Calculated properties

Q: What does rVV10 give for C₅H₈O₃S₂ (space group P2₁/c, No. 14) (at 1 GPa)?
A: The average volume per atom is 10.0 A^3/atom.
In the lab, C5H8O3S2 (P21/c) at ambient pressure shows a volume of 11.37 Å³/atom (150 K, diffraction).

Task: estimate the PBEsol result for Bi₂Si₂O₇ (space group C2/m, No. 12) (+1% biaxial strain in the (001) plane).
Answer: average volume per atom 14.0 A^3/atom

Q: What does HSE06 give for FePt₃Zn₂ (space group P4/mmm, No. 123)?
A: The average volume per atom is 14.4 A^3/atom.

Q: What does revTPSS give for ScPd₂Cd (space group Fm3̄m, No. 225)?
A: The average volume per atom is 17.0 A^3/atom.